When Pt is calculated with GGA-PBE, the bulk modulus B$_0$ is 256 GPa. Measurements on it find a bulk modulus of 275.3 GPa. When ordered InP$_{0.6}$Sb$_{0.4}$ (I$\bar{4}$m2) is calculated with SevenNet-0 (machine-learned potential), the bulk modulus B$_0$ is 43 GPa. We ran GGA-PBE on Co$_2$P (cobalt phosphide) (Fm$\bar{3}$m) and found that its bulk modulus B$_0$ is 222 GPa. When Ba$_2$ZrRuO$_6$ (barium zirconium ruthenium oxide) (P4/mmm) is calculated with SevenNet-l3i5 (machine-learned potential), the bulk modulus B$_0$ is 153 GPa. We ran PET-MAD-S 1.6 (machine-learned potential) on Ge3Si (P-4m2) and found that its bulk modulus B$_0$ is 71 GPa. We ran PET-OMat-S (machine-learned potential) on ordered In$_{0.25}$Sc$_{0.25}$Al$_{0.5}$N (Pm) and found that its bulk modulus B$_0$ is 153 GPa. We ran GGA-PBEsol on TiSiO4 (F222) and found that its bulk modulus B$_0$ is 81 GPa. We ran PET-OMat-S (machine-learned potential) on CsCl-type MnRh and found that its bulk modulus B$_0$ is 145 GPa. When CdSnPSb (R3m) is calculated with PBE+D3(BJ), the bulk modulus B$_0$ is 44 GPa. We ran PET-MAD-S 1.6+D3(BJ) (machine-learned potential) on BiSb$_3$SeTe$_5$ (Cm) and found that its bulk modulus B$_0$ is 31 GPa. We ran r²SCAN on InAs (indium arsenide) (P6$_3$/mmc) and found that its bulk modulus B$_0$ is 70 GPa. Experiment gives InAs (F-43m) a bulk modulus of 58 GPa. When GaYN$_2$ (gallium yttrium nitride) (Cm) is calculated with PET-OMAD-S (machine-learned potential), the bulk modulus B$_0$ is 135 GPa. We ran RPBE on Nb (Im-3m) and found that its bulk modulus B$_0$ is 162 GPa. When it is measured, the bulk modulus is 170.2 GPa (300 K). When BaPbGe$_2$O$_6$ (P4/mmm) is calculated with MACE-MPA-0 (machine-learned potential), the bulk modulus B$_0$ is 162 GPa. When HfSiC$_2$ (P6$_3$mc) is calculated with PET-OMat-S (machine-learned potential), the bulk modulus B$_0$ is 160 GPa. When La2FeAlO6 (Fm-3m) is calculated with MACE-MPA-0 (machine-learned potential), the bulk modulus B$_0$ is 163 GPa.